With PBE+D3(BJ), we obtain for ordered PtS0.75Se0.75Te0.5 (space group No. 6) (+3% uniaxial deformation along [100]) a maximum distance from Te to its first-shell neighbors of 2.672 angstrom and a mean strain normal to the load axis of -0.466 %.
Calculations on PtSr2TeO6 (space group No. 87) with GGA-PBE (remark: doubtful: the gap is so narrow that the bands may be inverted) yield a reciprocal of the direction-averaged inverse hole effective mass of 0.066 m_e.
Calculations on Co3Ru3TiTa (space group No. 99) ((001)-plane biaxial strain: -1%) with SCAN yield a calculated energy gap of 0.00 eV.
Calculations on Mo2W2TaC5 (space group No. 156) ([0001]–[1-100] shear strain: +1.5%) with PET-OMAD-S (machine-learned potential) yield an energy difference ΔE with respect to the unstrained lattice of 1.544 meV atom⁻¹ and a shearing stress (τ) of 3.141 GPa.
As measured, CdSe (P63mc) has a formation enthalpy of -140 kJ/mol (298 K, thermochemical tables). With GGA-PBE, we obtain for wurtzite CdSe (space group P63mc) a formation energy per atom of -0.62 eV atom⁻¹.
Calculations on InGaAl2O6 (space group R3) (-1.2% biaxial strain in the (10-10) plane) with GGA-PBEsol yield an energy difference ΔE with respect to the unstrained lattice of 3.610 meV atom⁻¹ and a mean in-plane stress σ_∥ (positive = tensile) of -4.534 GPa.
With PW91, we obtain for TiS (space group P63/mmc) (remark: doubtful: it includes the strain energy of another functional's geometry) an energy per atom referenced to the R-3m structure of -84.13 meV atom⁻¹.
Calculations on ordered Hf0.5Ti0.5VSi2 (space group No. 6) with r²SCAN yield a calculated energy gap of 0.00 eV.
Calculations on ZnSbBiS (space group No. 129) (at 3 GPa) with optB88-vdW yield a N(E) within ~0.2 eV of E_F of 0.230 states/eV per atom.
Calculations on GeSi5 (space group No. 156) ((0001)-plane biaxial strain: +2.25%) with Tersoff (force field) yield a V/N of 21.1 A^3/atom.
Calculations on Ni8GeSi7 (space group Cm) (-1% biaxial strain in the (001) plane) with GGA-PBEsol yield a maximum distance from Ni to its first-shell neighbors of 2.738 angstrom and a perpendicular strain ε_⊥ along the (001) normal of 0.860 %.
In experiments on SnO2 (P42/mnm), the band gap is 3.6 eV (n-type). Calculations on rutile tin dioxide (space group No. 136) with TPSS yield a calculated energy gap of 0.90 eV.
With rSCAN, we obtain for a nanosheet of ordered W0.5Mo0.5Se2 a valence band maximum below the vacuum level of 5.50 eV.
Calculations on AgCuB2C2 (space group No. 164) with vdW-DF-cx yield a N(E) within ~0.2 eV of E_F of 0.166 states/eV per atom.
Calculations on Ga4Al2P5As (space group Pmm2) (at 2 GPa) with GGA-PBEsol yield a calculated energy gap of 1.28 eV.
Calculations on Hg5S3Se2 (space group R3m) with PET-MAD-S 1.6+D3(BJ) (machine-learned potential) yield a B_0 of 53 GPa.